GW (G₀W₀@HSE06) predicts that orthorhombic FeSeO<sub>4</sub> (space group Pmn2<sub>1</sub>) (remark: not the ground state; doubtful) has a theoretical largest energy gap near the Fermi level of 3.279 eV.
DD-PBE0 predicts that a neutral F interstitial in RaMn2O3 (space group C2/m) (36-atom cell) has a theoretical largest energy gap near the Fermi level of 2.157 eV, a theoretical electronic gap between occupied and empty levels of 2.157 eV, a total spin moment per cell of 1 Bohr magnetons and a highest spin magnetic moment among all atomic sites of 4.235 Bohr magnetons.
DD-RSH-CAM predicts that neutral antisite Fe on the Mo sublattice (Fe<sub>Mo</sub>) in trigonal Mo<sub>2</sub>FeCsO<sub>8</sub> (space group P-3) (36-atom cell) (remark: not the ground state) has a theoretical largest energy gap near the Fermi level of 4.135 eV, a theoretical electronic gap between occupied and empty levels of 4.135 eV, a total spin moment per cell of 17 Bohr magnetons and a highest spin magnetic moment among all atomic sites of 4.421 Bohr magnetons.
HSE gives a neutral O vacancy defect (Vac<sub>O</sub>) (site 1 of 2) in triclinic PdO<sub>2</sub>F<sub>2</sub> (space group P-1) (30-atom cell) a theoretical largest energy gap near the Fermi level of 2.224 eV and a theoretical electronic gap between occupied and empty levels of 2.224 eV.
r2SCANh predicts that a neutral O vacancy defect (Vac<sub>O</sub>) (next to 2 Ge and 1 Sc) in monoclinic Sc<sub>4</sub>GeO<sub>8</sub> (space group C2/m) (26-atom cell) has a theoretical largest energy gap near the Fermi level of 3.403 eV and a theoretical electronic gap between occupied and empty levels of 3.403 eV.
HSE predicts that monoclinic SnHf<sub>3</sub>O<sub>8</sub> (space group P2) has a theoretical largest energy gap near the Fermi level of 5.476 eV and a theoretical electronic gap between occupied and empty levels of 5.476 eV.
GGA-PBEsol gives N substituting for O (site 3 of 3) in MgY2HfO6 (space group P21/c) (1 in 24) a theoretical largest energy gap near the Fermi level of 3.460 eV and a theoretical electronic gap between occupied and empty levels of 0.582 eV.
HSE gives a vanadium substitutional on Sr in scheelite-type MoSrO<sub>4</sub> (space group I4<sub>1</sub>/a) (1 in 8) a theoretical largest energy gap near the Fermi level of 2.747 eV, a theoretical electronic gap between occupied and empty levels of 2.747 eV and a total spin moment per cell of 3 Bohr magnetons.
GGA-PBEsol gives Sb substituting for As (site 2 of 3) in Ga5Al2PAs6 (space group I-4m2) (1 in 12) a theoretical largest energy gap near the Fermi level of 0.690 eV and a theoretical electronic gap between occupied and empty levels of 0.690 eV.
HSE predicts that neutral antisite Zr on the Sn sublattice (Zr<sub>Sn</sub>) in cubic SnZrBa<sub>2</sub>O<sub>6</sub> (space group Fm-3m) (40-atom cell) has a theoretical largest energy gap near the Fermi level of 5.490 eV and a theoretical electronic gap between occupied and empty levels of 5.490 eV. As measured, undoped BaZr0.5Sn0.5O3 (alloy, Pm-3m) has a band gap of 4.2 eV (UV-vis diffuse reflectance at room temperature).
HSE gives PbHfO3 (space group R3m) a theoretical largest energy gap near the Fermi level of 4.164 eV and a theoretical electronic gap between occupied and empty levels of 4.164 eV. In the lab, PbHfO3 (perovskite, Pbam) shows a band gap of 3.4 eV (optical measurement).
DSH gives an Y substitutional on Nb (Y<sub>Nb</sub>) in palmierite-type Nb<sub>2</sub>Ba<sub>3</sub>O<sub>8</sub> (1 in 4) (remark: doubtful) a theoretical largest energy gap near the Fermi level of 3.053 eV and a theoretical electronic gap between occupied and empty levels of 3.053 eV.
TPSSh predicts that tetragonal Zn<sub>2</sub>CdMgO<sub>4</sub> (space group I-4m2) has a theoretical largest energy gap near the Fermi level of 1.169 eV and a theoretical electronic gap between occupied and empty levels of 1.169 eV.
HSE predicts that Bi substituting for Te (next to 5 Pb and 1 Sn) in Pb6SnTe7 (space group R-3) (1 in 14) (remark: doubtful: the cells may differ in a second way, such as a distortion that only some of them made, so their differences needn't come from the stated change) has a theoretical largest energy gap near the Fermi level of 0.736 eV.
HSE predicts that tetragonal ordered CdS<sub>0.5</sub>Se<sub>0.5</sub> (space group P-4m2) has a theoretical largest energy gap near the Fermi level of 1.718 eV and a theoretical electronic gap between occupied and empty levels of 1.718 eV.
HSE gives a Br substitutional on O (Br<sub>O</sub>) in cubic Ni<sub>2</sub>GeO<sub>4</sub> (space group Fd-3m) (1 in 16) a theoretical largest energy gap near the Fermi level of 0.841 eV, a theoretical electronic gap between occupied and empty levels of 0.686 eV, a total spin moment per cell of 15 Bohr magnetons and a highest spin magnetic moment among all atomic sites of 1.713 Bohr magnetons.
r2SCANh gives GaBP2 (space group Pm) a theoretical largest energy gap near the Fermi level of 1.317 eV and a theoretical electronic gap between occupied and empty levels of 1.317 eV.
DSH predicts that neutral antisite Sb on the Fe sublattice (Sb<sub>Fe</sub>) in double perovskite FeCa<sub>2</sub>SbO<sub>6</sub> (40-atom cell) (remark: not the ground state; doubtful) has a theoretical largest energy gap near the Fermi level of 1.862 eV.
B1WC gives a Ni substitutional on Cu (Ni<sub>Cu</sub>) in monoclinic CuSiO<sub>3</sub> (space group P2<sub>1</sub>/m) (1 in 6) (remark: not the ground state; doubtful: the run may have ended in a false, metastable or unconverged electronic or spin state) a theoretical largest energy gap near the Fermi level of 2.801 eV, a theoretical electronic gap between occupied and empty levels of 2.801 eV, a total spin moment per cell of 5 Bohr magnetons and a highest spin magnetic moment among all atomic sites of 0.713 Bohr magnetons. As measured, undoped CuSiO3 (dehydrated dioptase, R-3) has a band gap of 3.52 eV (powder, 300 K, UV-VIS reflectance).
r²SCAN gives Au substituting for Hg in Mg3HgSe4 (space group Pmn21) (1 in 4) a theoretical largest energy gap near the Fermi level of 1.570 eV and a theoretical electronic gap between occupied and empty levels of 0.182 eV.
HSE predicts that orthorhombic HfInAgS<sub>4</sub> (space group Imma) has a theoretical largest energy gap near the Fermi level of 1.561 eV and a theoretical electronic gap between occupied and empty levels of 1.561 eV.
HSE predicts that Br substituting for Te (next to 3 Hg and 1 Zn) in MgHg2ZnTe4 (space group R3m) (1 in 16) has a theoretical largest energy gap near the Fermi level of 0.622 eV and a theoretical electronic gap between occupied and empty levels of 0.000 eV.
r2SCAN+rVV10 gives rhombohedral ScCsS<sub>2</sub> (space group R3m) a theoretical largest energy gap near the Fermi level of 2.058 eV and a theoretical electronic gap between occupied and empty levels of 2.058 eV.
LDA predicts that a neutral Cd self-interstitial (Cd<sub>i</sub>) in monoclinic Zn<sub>3</sub>CdMg<sub>2</sub>O<sub>6</sub> (space group Pm) (24-atom cell) has a theoretical largest energy gap near the Fermi level of 0.436 eV and a theoretical electronic gap between occupied and empty levels of 0.363 eV.